With MACE-MPA-0 (machine-learned potential), we obtain for La2O3 [P6/mmm] (-2% biaxial strain in the (0001) plane) a volume of 22.2 Å3/atom. When unstrained La2O3 (Ia-3) is measured, the volume is 18.62 Å³/atom (diffraction).

Calculations on Bi1 Sc1 Se2 Te1 [R3m] with PET-OMat-S+D3(BJ) (machine-learned potential) yield a volume of 26.9 Å3/atom.